DFT results

compound, symmetry, case, observed, method, remark, result
HfZrN2O, I4mm, -, -, MS2, -, calculated smallest valence-to-conduction band gap at the same k-point 2.333 eV
Ti5Te, Cmmm, at p = 8 GPa, -, WC, -, electronic density of states near the Fermi level (within about 0.2 eV) 1.363 states/eV per atom
ZnIn2, I4/mcm, -, -, r²SCAN, -, ρ 7.396 g/cm3; ⟨d_NN⟩ 2.890 Å; Zn-site bond length averaged over the 10 nearest neighbours 2.917 Å
monoclinic gallium telluride, C2/m, uniaxial strain ∥ [010]: +4.5%, "GaTe (C2/m): a = 17.404, b = 4.077, c = 10.456 Å (on the paper's own axes); unstrained GaTe (monoclinic, C2/m): density 5.44 g/cm³", r2SCAN+D3(BJ), -, a-axis lattice constant 17.13 Å; unit-cell edge length b 4.269 Å; c lattice constant 10.54 Å; ρ 5.290 g/cm3; ⟨d_NN⟩ 2.540 Å; d_min(Te–first shell) 2.638 Å
Ag2Au2Sn, Cm, -, -, MACE-MPA-0 (machine-learned potential), -, "speed of sound (shear waves, polycrystal) 1.061 km/s; θ_D^el 133.9 K"
AuGeBi, P3m1, -, -, GGA-PBEsol, without LO-TO splitting, maximum zone-center phonon frequency (no LO-TO splitting) 165 1/cm
anti-CdI2-type dititanium oxide, -, [11-20]–[1-100] shear strain: +3%, -, BEEF-vdW, -, electronic density of states near the Fermi level (within about 0.2 eV) 0.359 states/eV per atom; mean Fermi velocity ⟨v_F⟩ 3.711 10⁵ m/s; strain energy 3.968 meV/atom; shear component of the stress tensor 3.466 GPa
K2TlInCl8, I-4, at p = 1 GPa, -, PET-OMAD-S (machine-learned potential), -, average volume per atom 28.0 A^3/atom
LaBiCu2O2Te2, P4mm, -, -, MACE-MPA-0 (machine-learned potential), without LO-TO splitting, maximum zone-center phonon frequency (no LO-TO splitting) 342 1/cm
In7P2As5, R3m, -, -, PET-OMAD-S (machine-learned potential), -, K_0 55 GPa
NaAcPb2SeS3, Immm, -, -, GGA-PBEsol, -, average volume per atom 26.8 A^3/atom
ordered ScZrSi1.5Ge0.5As2, Fmm2, -, -, GGA-PBEsol, doubtful: the cell and its end members may not have kept one structure, ΔE_mix vs. P4mm ScZrGe2As2 and P4mm ScZrSi2As2 2.857 meV/atom